* LaGeN2F [Cmcm, orthorhombic], under uniaxial strain of -1.6% in the [100] direction: PBEsol+D3 calculated bandgap energy 1.24 eV
* Ga4P2AsSb [P3m1], +1% uniaxial strain along [1-100]: DFT-PBEsol calculated bandgap energy 0.00 eV
* ZrPd2Ga [P63/mmc]: hybrid DFT (HSE06) calculated bandgap energy 0.00 eV
* BaNbNO2 [P4mm, tetragonal]: hybrid DFT (HSE06) calculated bandgap energy 2.74 eV; vs expt.: BaNbNO2 (Pm-3m): band gap 2.0 eV (powder, diffuse reflectance)
* ordered Ge0.25Si0.75 [P3m1, trigonal]: B1WC calculated bandgap energy 1.08 eV
* Cd5S2Se2Te [R3m]: hybrid DFT (HSE06) calculated bandgap energy 0.76 eV
* Na2PbI4 [Cmmm, orthorhombic], ε_biax = +2.4% in the (001) plane, all other strains zero: PBEsol+D3(BJ) calculated bandgap energy 2.85 eV
* Na2NbO3F [I4mm, tetragonal]: HSEsol calculated bandgap energy 3.17 eV
* TaSi [Pnma, orthorhombic], under uniaxial strain of +1% in the [001] direction: HSEsol+SOC calculated bandgap energy 0.00 eV
* NbRh3Al2 [P4/mmm, tetragonal]: hybrid DFT (HSE06) calculated bandgap energy 0.00 eV
* Sr2MgAu [Amm2]: DFT (r2SCAN) calculated bandgap energy 0.00 eV
* Cs2PbSe2O8 [R-3m, rhombohedral]: mBJ calculated bandgap energy 5.36 eV
* YCuOSe [P4/nmm, tetragonal]: hybrid DFT (HSE06) calculated bandgap energy 2.43 eV; vs expt.: optical gap 2.58 eV (polycrystal, bulk sample)
* LuAu5 [F-43m, cubic]: HSEsol calculated bandgap energy 0.00 eV
* ordered Cd0.5Hg0.5Te [P-4m2, tetragonal], periodic 4/4 multilayer: TPSSh calculated bandgap energy 0.46 eV
* W2Nb2GeSi7 [P4mm, tetragonal]: DFT-PBEsol calculated bandgap energy 0.00 eV
* LaNiZnGa [R3m, rhombohedral]: DFT (r2SCAN) calculated bandgap energy 0.00 eV
* SnCd2Zn2Te5 [R3m]: hybrid DFT (HSE06) calculated bandgap energy 1.20 eV
* ordered Sn0.3Si0.7 [I-4m2, tetragonal], under uniaxial strain of -3% in the [110] direction: vdW-DF-cx calculated bandgap energy 0.00 eV
* HgSn2Se2Te [P3m1]: DFT (LDA) calculated bandgap energy 0.00 eV
* GaAl2As3 [Imm2, orthorhombic], P = 3 GPa: SCAN calculated bandgap energy 1.66 eV
* Zr2Al [I4/mcm], on the lattice of Zr2Si: HISS calculated bandgap energy 0.00 eV; vs expt.: unstrained Zr2Al (phase not stated): band gap 0 eV (metallic, no gap)
* AuCu [Pm-3m]: DFT-PBEsol calculated bandgap energy 0.00 eV
* K2Li2SnTe4 [C222, orthorhombic]: r2SCAN+D3(BJ)-ATM calculated bandgap energy 1.07 eV